Compound & Space group & System & expt. & Method & Remark & Result \\
\hline
antifluorite Rb2S & Fm-3m & - & - & PET-OMat-S (machine-learned potential) & - & mean lattice thermal conductivity at 300 K 1.893 W/(m K); mean lattice thermal conductivity at 300 K with a single isotope of each element 1.901 W/(m K) \\
B3N2As & I-4m2, No. 119 & -1% axial strain in the [100] direction & - & HSE06 & - & calculated smallest direct gap 1.722 eV \\
RuIrAgMo & P3m1, No. 156 & - & - & PET-MAD-S 1.6 (machine-learned potential) & without LO-TO splitting & highest zone-center phonon 222 cm⁻¹ \\
C & R-3m, No. 166 & under biaxial strain of -2% in the (0001) plane & unstrained C (diamond, Fd-3m): band gap 5.48 eV (298 K) & LDA & - & calculated band gap 0.00 eV \\
MoGeC2 & R3m & - & - & r2SCAN+SOC & - & density of states within about 0.2 eV of the Fermi level 0.356 states/eV per atom; mean Fermi velocity 3.236 10⁵ m/s \\
C11b Hf2Cu & - & - & volume 18.64 Å³/atom (diffraction) & r²SCAN & - & volume 18.5 Å³ per atom \\
CdTe & - & at p = 2 GPa & CdTe (F-43m) at ambient pressure: band gap 1.45 eV (298 K) & HSE06 & - & calculated band gap 1.73 eV \\
B1 MgS & - & +3% axial strain in the [001] direction & - & PBE & - & calculated smallest direct gap 3.590 eV \\